Calculations on cubic NbRuSi in F4̄3m with PBE yield a volume of 17.2 Å³/atom.
Calculations on monoclinic Nb₂W₂Se₇Te in Cm ((100)-plane biaxial strain: -1.5%) with GFN1-xTB (tight binding) yield a volume of 17.8 Å³/atom.
Calculations on tetragonal HfTiMoN₃ in I4mm with PBEsol yield a volume of 10.3 Å³/atom.
With PET-OMAD-S (machine-learned potential), we obtain for Ti2Pt2SiGe in P-4m2 (-2.4% uniaxial strain along [100]) a volume of 16.8 Å³/atom.
With MACE-MPA-0 (machine-learned potential), we obtain for tetragonal Nb₄CoSi in P4/mcc a volume of 16.2 Å³/atom.
As measured, AlSb (F-43m) has a volume of 28.86 Å³/atom (diffraction). Calculations on AlSb in F-43m with r2SCAN yield a volume of 29.6 Å³/atom.
With PET-OMAD-S (machine-learned potential), we obtain for monoclinic GeSi₂N₄ in Cc ((001)-plane biaxial strain: -2%) a volume of 9.9 Å³/atom.
Calculations on AuSn8Sb in C222 with r2SCAN yield a volume of 27.6 Å³/atom.
With PBEsol, we obtain for monoclinic PtNiGeSi in Pm (pressure: 7.5 GPa) a volume of 13.4 Å³/atom.
Calculations on tetragonal Ba₂FeNbO₆ in P4/mmm (33% unlike-species pairs, P4/mmm ordering) with WC (remark: not the ground state) yield a volume of 13.2 Å³/atom.
Calculations on trigonal CdZnSeTe in P3m1 ((0001)-plane biaxial strain: -1%) with PET-OMat-S (machine-learned potential) yield a volume of 29.4 Å³/atom.
With vdW-DF, we obtain for B8 BaO (ε_[11̄00] = -0.8%, uniaxial) a volume of 21.7 Å³/atom.